{"compound": "nickel (Ni)", "measured": "volume = 10.94 Å³/atom (293 K, diffraction)", "method": "r2SCAN", "volume [Å³ per atom]": 10.5}
{"compound": "K4SrSe2I2", "space_group": "P4/mmm", "method": "PBEsol", "density [g/cm³]": 2.671, "mean distance to the nearest neighbour [Å]": 3.183, "lattice constant a [Å]": 5.879, "lattice constant c [Å]": 11.79, "mean distance from the K site to its 2 nearest neighbours [Å]": 3.058}
{"compound": "Mo6IrAu", "space_group": "Pm-3", "system": "+3% biaxial strain in the (110) plane", "method": "PBE", "density of states within about 0.2 eV of the Fermi level [states/eV per atom]": 1.034, "energy relative to the unstrained cell [meV/atom]": 26.29, "mean in-plane stress, positive in tension [GPa]": 8.938}
{"compound": "ZrTiSe4", "system": "two-dimensional crystal", "method": "PBE", "remark": "doubtful", "density of states within about 0.2 eV of the Fermi level [states/eV per atom]": 0.166}
{"compound": "HfSTe", "space_group": "P3m1", "system": "uniaxially strained by -2% along [11-20]", "method": "LDA", "density of states within about 0.2 eV of the Fermi level [states/eV per atom]": 0.268, "mean Fermi velocity [10⁵ m/s]": 4.264}
{"compound": "TaW3O8", "space_group": "Pmmm", "system": "-2.25% biaxial strain parallel to (100)", "method": "PBE", "lattice constant a [Å]": 2.804, "lattice constant b [Å]": 6.901, "lattice constant c [Å]": 6.918, "density [g/cm³]": 10.67, "mean distance to the nearest neighbour [Å]": 1.968, "shortest distance from W to its first shell of neighbours [Å]": 1.956}
{"compound": "β-quartz germanium(IV) oxide", "measured": "GeO2 (rutile, P42/mnm): optical gap = 5.35 eV (direct-allowed transition)", "method": "HSE06", "computed smallest direct gap [eV]": 4.985}
{"compound": "Al3P2As", "space_group": "P3m1", "system": "uniaxially strained by +1% along [0001]", "method": "GW (G0W0@PBE)", "computed band gap [eV]": 1.90}